| formula | symmetry | case | theory | remark | result | measured |
|---|---|---|---|---|---|---|
| ZrSn3Se8 | R-3m | - | DFT (LDA) | - | average volume per atom 25.3 Å3/atom | - |
| PdMoTe4 | P-3m1 | - | rev-vdW-DF2 | - | mass density 7.787 g/cm3; average nearest-neighbor distance 2.726 Å; lattice parameter along the a axis 3.831 Å; c 11.96 Å; average distance from the Pd site to its 6 nearest neighbors 2.675 Å | - |
| TiO2 | P6_222 | -2% (10-10) biaxial strain | DFT-PBE | - | average volume per atom 19.9 Å3/atom | unstrained TiO2 (P42/mnm): volume = 10.39 Å³/atom (diffraction) |
| Co3GeSnS2 | R-3m | spins alternating (0001) planes | DFT-PBEsol | doubtful | spin polarisation near the Fermi level 7.88 % | - |
| TaPtS2Se2 | P-3m1 | - | MS2 | - | N(E) within ~0.2 eV of EF 0.319 states/eV per atom | - |
| Sc3C2Br | P-3m1 | - | DFT-r2SCAN | - | mass density 4.163 g/cm3; average nearest-neighbor distance 2.386 Å; lattice parameter along the a axis 3.437 Å; c 9.310 Å; average distance from the Br site to its 6 nearest neighbors 2.965 Å | - |
| GaAlPSb | Pmm2 | [010], [001] shear strain component = +4.5% | PBE0@PBE | doubtful: the step to a band edge, which was taken from another method's bands, may not hold here | calculated minimum direct band gap 1.628 eV | - |
| Li3SeS2 | P4/mmm | at a pressure of 5 GPa | DFT-PBEsol | - | calculated electronic band gap 0.00 eV | - |
| ZrTiSi2 | Pmc2_1 | ε_[100] = -1%, uniaxial | DFT (LDA) | - | lattice parameter along the a axis 3.641 Å; lattice parameter b 5.119 Å; c 6.729 Å; mass density 5.170 g/cm3; average nearest-neighbor distance 2.508 Å; minimum distance from Zr to its nearest neighbors 2.613 Å | - |
| PbSnS2 | R-3m | +1% (11-20) biaxial strain | DFT-PBEsol | - | strain energy 1.611 meV per atom; half-trace of the in-plane stress tensor (compression negative) 1.080 GPa | - |
| Y2Mn2O7 | Fd-3m | +2% biaxial strain in the (110) plane | DFT-PBEsol | - | average volume per atom 11.2 Å3/atom | unstrained Y2Mn2O7 (Fd-3m): volume = 11.06 Å³/atom (298 K, diffraction) |
| Cs2NaAlCl6 | Fm-3m | -1% (001) biaxial strain | PBE+D3(BJ) | - | calculated electronic band gap 4.13 eV | - |
| In2GaAlO6 | P-6m2 | +2.4% (0001) biaxial strain | DFT-PBEsol | - | strain energy 11.55 meV per atom; half-trace of the in-plane stress tensor (compression negative) 6.647 GPa | - |
| Cd2HgSeTe2 | P3m1 | +0.75% (0001) biaxial strain | DFT-r2SCAN | - | out-of-plane strain normal to (0001) -0.652 % | - |
| BaMnSb2 | I4/mmm | - | PET-OMat-S (machine-learned potential) | - | formation energy per atom -0.46 eV atom⁻¹ | - |
| WTiO4 | Cmmm | - | DFT-PBEsol | - | formation energy per atom -2.52 eV atom⁻¹ | - |
| ScInGa2O6 | P-3m1 | (0001) plane strained biaxially by +2%, remaining dimensions unchanged | DFT-HSE06 | - | calculated minimum direct band gap 3.664 eV | - |
| CoPd | R-3m | +1.5% biaxial strain in the (10-10) plane, other dimensions held | EAM (force field) | - | strain energy 7.862 meV per atom; half-trace of the in-plane stress tensor (compression negative) 6.197 GPa | - |
| CaMgH4 | P2_1/m | -1.5% (010) biaxial strain | DFT (LDA) | doubtful: it relaxed to a cell whose proportions differ from the given one's by over 8% | calculated minimum direct band gap 2.770 eV | - |
| HgB2CGe | Pmn2_1 | - | DFT-PBEsol | - | formation energy per atom 0.52 eV atom⁻¹ | - |
| FeCo2Au4 | R-3m | - | PW91 | - | N(E) within ~0.2 eV of EF 1.030 states/eV per atom; spin polarisation near the Fermi level -72.00 %; largest local spin magnetic moment μ_spin 2.818 μ_B | - |
| HfTi2C3 | C2/m | -2% uniaxial strain along [100] | DFT-PBE | - | strain energy 5.978 meV per atom; longitudinal stress in uniaxial tension (+) or compression (−) -8.089 GPa | - |
| TiMoS2Te2 | P-6m2 | -1.5% biaxial strain in the (0001) plane | PBE+D3(BJ) | - | N(E) within ~0.2 eV of EF 0.660 states/eV per atom; spin polarisation near the Fermi level 25.77 %; largest local spin magnetic moment μ_spin 0.184 μ_B; strain energy 4.550 meV per atom; half-trace of the in-plane stress tensor (compression negative) -2.292 GPa | - |
| PbZrO2Se | P4/mmm | at a pressure of 5 GPa | DFT-PBE | - | calculated minimum direct band gap 1.016 eV | - |